Simulation summary

HSE06 predicts that La$_{4}$Pt$_{4}$SbP$_{3}$ (space group Imm2, orthorhombic) has a computed band gap of 0.00 eV.

r2SCAN predicts that Cs2SrFeO6 (space group Fm-3m) (remark: not the ground state; doubtful: the gap is so narrow that the bands may be crossed or inverted) has a computed minimum vertical band gap of 0.163 eV.

HSE06 predicts that Na$_{2}$MnSnS$_{4}$ (space group I$\bar{4}$, tetragonal) (+2% (001) biaxial strain) has a computed band gap of 2.97 eV. In experiments on unstrained NaSn0.5Mn0.5S2 (alloy, trigonal, R-3m), the band gap is 0.7 eV.

r2SCAN gives BaHgS$_{2}$ (space group R$\bar{3}$m, rhombohedral) a ΔH$_{f}$ of -1.31 eV/atom.

vdW-DF2 gives Mg$_{2}$Cd$_{3}$SeTe$_{4}$ (space group R3m, rhombohedral) a computed minimum vertical band gap of 0.578 eV.

PBEsol gives CdZnGeSe4 (space group I-4) (-1.2% uniaxial strain along [100]) (remark: without LO-TO splitting) a highest optical phonon frequency at Γ of 277 cm^-1.

PBEsol gives Ba$_{4}$GeP (space group P4/mmm, tetragonal) (remark: without LO-TO splitting) a highest optical phonon frequency at Γ of 190 cm^-1.

HISS gives Ba$_{2}$ZnF$_{6}$ (space group P$\bar{3}$m1, trigonal) (uniaxially strained by +0.75% along [0001]) a computed band gap of 9.42 eV.

HSE06 predicts that LaAlSeS (space group Pm) (+1.6% biaxial strain in the (001) plane) has a lattice parameter a of 4.298 angstrom, a unit-cell parameter b of 4.165 angstrom, a c-axis lattice parameter of 5.720 angstrom, a theoretical density of 4.766 g/cc, a ⟨d$_{NN}$⟩ of 2.596 angstrom and a d$_{min}$(La–first shell) of 3.067 angstrom.

HSE06+D3(BJ) predicts that InHSe (space group P$\bar{1}$, triclinic) (remark: without LO-TO splitting) has a highest optical phonon frequency at Γ of 4284 cm^-1.

r2SCAN gives LiRuBi$_{2}$O$_{6}$ (space group R3, rhombohedral) (remark: not the ground state) a G$_{H}$ of 35.43 GPa, a Young's modulus (Voigt–Reuss–Hill average) of 92.01 GPa, a C$_{11}$ of 162.7 GPa, a C$_{12}$ of 90.38 GPa, a C$_{13}$ of 32.82 GPa and a C$_{33}$ of 96.40 GPa.

MACE-MPA-0 (machine-learned potential) gives WCo2Cu (space group I4/mmm) (on the lattice of WRh2Cu) (remark: without LO-TO splitting) a highest optical phonon frequency at Γ of 153 cm^-1.

PBEsol predicts that periclase (magnesium oxide) has a V/N of 9.3 A^3/atom. As measured, MgO (Fm-3m) has a volume of 9.35 Å³/atom (300 K, diffraction).

OFR2 predicts that W$_{4}$Si$_{3}$Ge (space group C2/m, monoclinic) (in the Ti$_{4}$Si$_{3}$Ge lattice) (remark: doubtful: a control may not isolate what it is meant to, or may not be quite as described) has a mean density of states in a window of roughly ±0.2 eV centred on E$_{F}$ of 0.718 states/eV per atom.

MS-PBEl gives MgGa2S3Se (space group P1) (remark: doubtful: the cell isn't fully relaxed) a computed minimum vertical band gap of 2.911 eV.

r2SCAN predicts that cubic strontium titanate has a V/N of 11.9 A^3/atom. When SrTiO3 (Pm-3m) is measured, the volume is 11.85 Å³/atom (diffraction).

r2SCAN gives Zr$_{2}$Co (space group I4/mcm, tetragonal) a V/N of 18.4 A^3/atom. As measured, it has a volume of 18.62 Å³/atom (diffraction).

r2SCAN gives Hg$_{3}$ZnSTe$_{3}$ (space group R3m, rhombohedral) (+1.2% (11$\bar{2}$0) biaxial strain) a c-axis lattice parameter of 11.01 angstrom, a theoretical density of 7.129 g/cc, a ⟨d$_{NN}$⟩ of 2.596 angstrom, a d$_{min}$(S–first shell) of 2.335 angstrom, a longest S–neighbour distance in the first coordination sphere of 2.711 angstrom and an ε$_{zz}$ (z normal to the (11$\bar{2}$0) plane) of -1.138 %.

MS-PBEl gives intermetallic TaNbCu₃Al₃ (space group P4mm, #99) a ΔH$_{f}$ of -0.06 eV/atom.

MACE-MPA-0 (machine-learned potential) gives Au$_{4}$In$_{2}$Sn$_{3}$BiSb$_{2}$ (space group I$\bar{4}$2m, tetragonal) a V/N of 26.5 A^3/atom.

r2SCAN+D3(BJ) predicts that niobium disulfide (space group R$\bar{3}$m, rhombohedral) (-1.5% (0001) biaxial strain) has a computed band gap of 0.00 eV. When unstrained NbS2 (phase not stated) is measured, the band gap is 0 eV (a metal, no gap).

r2SCAN predicts that CsScC2S6 (space group R-3) (remark: without LO-TO splitting) has a highest optical phonon frequency at Γ of 896 cm^-1.

HISS predicts that Au$_{2}$MnGeS$_{4}$ (space group I$\bar{4}$, tetragonal) (in the Ag$_{2}$MnGeS$_{4}$ lattice) has a maximum site-projected spin moment of 4.541 Bohr magnetons.

r2SCAN predicts that Hf$_{3}$TiRh$_{2}$ (space group P4mm, tetragonal) (-2.25% (001) biaxial strain) has a V/N of 17.5 A^3/atom.